Simulation summary

Task: estimate the PBEsol result for the (11-20) surface of TaNbN2 (space group P-6m2) (4.4 Å film).
Answer: work function Φ 4.16 eV

Q: What does PBE give for a (10-10)-oriented wurtzite gallium nitride surface (space group P63mc) (8.4 Å thick layer)?
A: The IP is 5.66 eV.
When GaN (P63mc) is measured, the ionisation energy is 7.5 eV (p-type; sum of electron affinity and band gap).

Task: estimate the PBE result for a (0001)-oriented alpha-gallium oxide surface (6.8 Å thick layer).
Answer: IP 7.07 eV

Q: What does SCAN give for Sb_Se (site 2 of 4) in Pt5S2Se8 (space group P-3m1) (dopant: Sb, 12.5%)?
A: The density of states N(E) averaged over approximately EF ± 0.4 eV is 0.222 states/eV per atom.

Q: What does rVV10 give for a sheet of Sb6SSe4Te4 (space group Cm) (1 layer) (remark: doubtful)?
A: The conduction band minimum below the vacuum level is 4.82 eV.

Q: What does PBEsol give for monoclinic dicopper tin trisulfide?
A: The volume is 19.6 Å3/atom.
As measured, it has a volume of 20.11 Å³/atom (diffraction).

Q: What does optB86b-vdW give for tungsten sulfoselenide (space group C2/m) (remark: doubtful: it includes the strain energy of another functional's geometry)?
A: The ΔHf is -0.77 eV atom⁻¹.

Task: estimate the WC result for a sheet of MnPtS4.
Answer: IP 6.19 eV

Task: estimate the r2SCAN result for chalcopyrite CuGaS2 (space group I-42d) (remark: doubtful).
Answer: ε∞ (isotropic average) 7.425 and polarization-averaged long-wavelength refractive index 2.725
In experiments on it, the electronic permittivity is 6.15 (chalcopyrite) and the refractive index is 2.67 (chalcopyrite).

Q: What does PBEsol give for a (110)-oriented Fe2PtPd surface (space group Pmmm) (8.7 Å thick layer)?
A: The work function Φ is 5.01 eV.

Q: What does LDA give for antimony selenide (space group Pnma) (remark: doubtful: it includes the strain energy of another functional's geometry)?
A: The ΔHf is -0.27 eV atom⁻¹.
In experiments on it, the formation enthalpy is -127 kJ/mol (orthorhombic).

Q: What does LAK give for the (111) surface of SnF2 (space group Fm-3m) (10.0 Å film)?
A: The conduction band minimum below the vacuum level is 2.48 eV.

Q: What does LDA give for the (110) surface of PbTe (space group Fm-3m) (13.5 Å film)?
A: The conduction band minimum below the vacuum level is 4.27 eV.
When PbTe (cubic, Fm-3m) is measured, the electron affinity is 4.6 eV (298 K).

Q: What does PBE give for a (11-20)-oriented theta-tantalum nitride surface (8.8 Å thick layer)?
A: The work function Φ is 4.45 eV.
When TaN (phase not stated) is measured, the work function is 4.3 eV (film, approximate, gate metal).

Task: estimate the SevenNet-0 (machine-learned potential) result for PdAg2 (space group C2/m).
Answer: volume 17.1 Å3/atom

Q: What does PW91 give for hcp Zn (space group P63/mmc)?
A: The density of states N(E) averaged over approximately EF ± 0.4 eV is 0.245 states/eV per atom.

Q: What does r2SCAN give for hexagonal sodium antimonide?
A: The lattice parameter a is 5.320 Å, the lattice parameter c is 9.474 Å, the mass density is 2.728 g/cm3, the mean distance to the closest neighbouring atom is 3.111 Å and the separation of the closest pair of atoms is 3.072 Å.
Measurements on it find a = 5.355, c = 9.496 Å (Na3As type) and a density of 2.67 g/cm³ (hexagonal, calculated density).

Task: estimate the HSE06@PBE result for the (100) surface of ZrO2 (space group P42/nmc) (9.0 Å film).
Answer: IP 6.27 eV

Q: What does r2SCAN+rVV10 give for a (001)-oriented Ni2Cu3 surface (space group C2/m) (12.0 Å thick layer) (remark: doubtful)?
A: The density of states N(E) averaged over approximately EF ± 0.2 eV is 0.846 states/eV per atom.

Task: estimate the PBEsol result for Ag_Pt in PtCuAl3 (space group P3m1) (+2% biaxial strain in the (0001) plane, 1/9 doping) (remark: doubtful).
Answer: density of states N(E) averaged over approximately EF ± 0.4 eV 0.256 states/eV per atom

Task: estimate the HSE03 result for BST50 (space group R3m).
Answer: calculated maximum gap around the Fermi energy 3.377 eV and calculated highest occupied to lowest unoccupied eigenvalue gap 3.377 eV
When Ba0.5Sr0.5TiO3 (alloy, Pm-3m) is measured, the optical gap is 3.96 eV (film).

Task: estimate the LDA result for VPBr (space group P63mc).
Answer: density of states N(E) averaged over approximately EF ± 0.2 eV 1.001 states/eV per atom, spin polarization near EF -8.44 % and largest local spin magnetic moment μ_spin 0.142 Bohr magnetons

Q: What does r2SCAN+rVV10 give for a 2D sheet of arsenolamprite (arsenic) (1L)?
A: The calculated minimum direct band gap is 1.039 eV.
When bulk As (orthorhombic, Cmce) is measured, the band gap is 0.3 eV (approximate, electrical gap, conductivity vs temperature).

Q: What does PBEsol give for the (11-20) surface of MgZnO2 (space group P3m1) (4.9 Å film)?
A: The surface energy is 1.28 J/m².

Q: What does PBE give for a (001)-oriented Co4Cu surface (space group Immm) (6.1 Å thick layer)?
A: The density of states N(E) averaged over approximately EF ± 0.2 eV is 0.943 states/eV per atom, the spin polarization near EF is -67.97 % and the largest local spin magnetic moment μ_spin is 1.816 Bohr magnetons.

Q: What does PBE give for LiYAlSi2 (space group Imm2)?
A: The density of states N(E) averaged over approximately EF ± 0.2 eV is 0.467 states/eV per atom.

Task: estimate the PBEsol result for a (11-20)-oriented Be2YTaSi2 surface (space group P-3m1) (5.6 Å thick layer).
Answer: mean distance to the closest neighbouring atom 2.390 Å, film thickness t from the outermost nuclear positions 4.040 Å and separation of the closest pair of atoms 2.232 Å

Task: estimate the PET-OMat-S (machine-learned potential) result for Ag_Cu in fcc copper (substituted fraction x = 1/27).
Answer: energy of substitution 0.46 eV

Task: estimate the PBE result for Br substituting for Te (site 6 of 6) in As2SbTe3 (space group P3m1) (1 in 18).
Answer: calculated highest occupied to lowest unoccupied eigenvalue gap 0.000 eV

Task: estimate the PBEsol result for Sb_Ni in nickel oxide (space group R-3m) (substituted fraction x = 1/14) (remark: doubtful: the moment doesn't fit the electron count, so bands are partly filled on this k-mesh).
Answer: calculated highest occupied to lowest unoccupied eigenvalue gap 0.000 eV

Q: What does rev-vdW-DF2 give for the (100) surface of W2MoGe2Si4 (space group Fmm2) (9.2 Å film) (remark: doubtful: it includes the strain energy of another functional's geometry)?
A: The surface energy is 2.25 J/m².

Task: estimate the PBEsol result for N substituting for O (next to 1 Cd, 3 Mg and 2 Zn) in Mg2CdZnO4 (space group C2/m) (6.25% N).
Answer: lattice parameter a 10.28 Å, unit-cell edge length b 3.080 Å, lattice parameter c 5.357 Å, doped-site bond distance d_avg, averaged over the 6 nearest neighbours 2.179 Å and volumetric strain based on volume per atom 0.417 %